{"formula": "GaB5N5P", "sg": "P3m1, #156", "xc": "LDA", "cell volume per atom [Å3/atom]": 9.8}
{"formula": "Ga4P2AsSb", "sg": "R3m, #160", "xc": "GFN1-xTB (tight binding)", "incompressibility [GPa]": 62}
{"formula": "SrFCl", "sg": "P4/nmm", "xc": "revPBE+D3(BJ)", "C33 [GPa]": 73.33, "C44 [GPa]": 25.09, "ν (Hill average)": 0.279, "speed of sound (longitudinal, polycrystalline) [km s⁻¹]": 4.532, "polycrystalline shear wave velocity [km s⁻¹]": 2.510, "Debye temperature (elastic) [K]": 305.4, "expt.": "C33 76.8 GPa (ultrasonic and Brillouin scattering), C44 28.7 GPa (ultrasonic and Brillouin scattering)"}
{"formula": "GeBiInTe4", "sg": "I-4m2", "case": "at 4 GPa", "xc": "PBE", "a [Å]": 6.012, "c-axis lattice parameter [Å]": 11.69, "mass per unit volume [g/cc]": 7.132, "average nearest-neighbor distance [Å]": 2.897, "minimum distance from In to its nearest neighbors [Å]": 2.950, "longest In–neighbour distance in the first coordination sphere [Å]": 3.008}
{"formula": "zinc-blende AlAs", "sg": "F-43m, #216", "case": "+2.25% biaxial strain in the (001) plane, other dimensions held", "xc": "PBEsol+D3", "strain energy per atom [meV/atom]": 11.38, "average in-plane stress (tensile positive) [GPa]": 3.431}
{"formula": "InGa3AlNAs4", "sg": "Cm", "xc": "r2SCAN", "cell volume per atom [Å3/atom]": 20.7}
{"formula": "ZrTiSe2S2", "sg": "P3m1", "case": "+1% biaxial strain in the (0001) plane, other dimensions held", "xc": "PBE+D3(BJ)", "average nearest-neighbor distance [Å]": 2.559, "minimum distance from Zr to its nearest neighbors [Å]": 2.547, "longest Zr–neighbour distance in the first coordination sphere [Å]": 2.662}
{"formula": "LaPd5", "sg": "P6/mmm, #191", "case": "+3% biaxial strain in the (0001) plane", "xc": "PBEsol", "calculated electronic band gap [eV]": 0.00}
{"formula": "Al3As2Sb", "sg": "P3m1, #156", "xc": "PET-OMat-S+D3(BJ) (machine-learned potential)", "C44 [GPa]": 30.54, "ν (Hill average)": 0.274, "estimated Vickers hardness (empirical correlation) [GPa]": 5.235, "speed of sound (longitudinal, polycrystalline) [km s⁻¹]": 5.323, "polycrystalline shear wave velocity [km s⁻¹]": 2.969, "Debye temperature (elastic) [K]": 337.4}
{"formula": "HfCrFe2", "sg": "P4/mmm, #123", "case": "-1.2% uniaxial strain along [001]", "xc": "PET-MAD-S 1.6 (machine-learned potential)", "strain energy per atom [meV/atom]": 1.709, "uniaxial normal stress (compression negative) [GPa]": -3.510}
{"formula": "ordered Cd0.5Zn0.5Te", "sg": "P3m1, #156", "case": "-2.4% biaxial strain in the (0001) plane, other dimensions held", "xc": "PET-OMat-S (machine-learned potential)", "strain energy per atom [meV/atom]": 11.16, "average in-plane stress (tensile positive) [GPa]": -2.384}
{"formula": "ordered Hf0.4Zr0.6S2", "case": "freestanding sheet", "xc": "r2SCAN", "remark": "without LO-TO splitting", "top zone-centre optical mode [1/cm]": 343}
{"formula": "ordered Ge0.25Si0.75", "sg": "Pmn2_1, #31", "case": "+1.5% biaxial strain in the (001) plane, other dimensions held", "xc": "PBEsol", "average electron effective mass [mₑ]": 0.26}
{"formula": "3C-GeC", "xc": "PBEsol", "cell volume per atom [Å3/atom]": 11.9}
{"formula": "Zn2TiMnO6", "sg": "P4/mmm, #123", "xc": "LDA", "remark": "not the ground state", "mass per unit volume [g/cc]": 5.405, "average nearest-neighbor distance [Å]": 1.966, "a [Å]": 3.711, "c-axis lattice parameter [Å]": 7.353, "average nearest-neighbor distance at the 12-coordinate Zn site [Å]": 2.617}
{"formula": "CoCuGeSi", "sg": "Pmc2_1, #26", "case": "+2.4% uniaxial strain along [010], other dimensions held", "xc": "PBEsol", "N(E) within ~0.2 eV of E_F [states/eV per atom]": 0.348, "strain energy per atom [meV/atom]": 4.019, "uniaxial normal stress (compression negative) [GPa]": 4.534}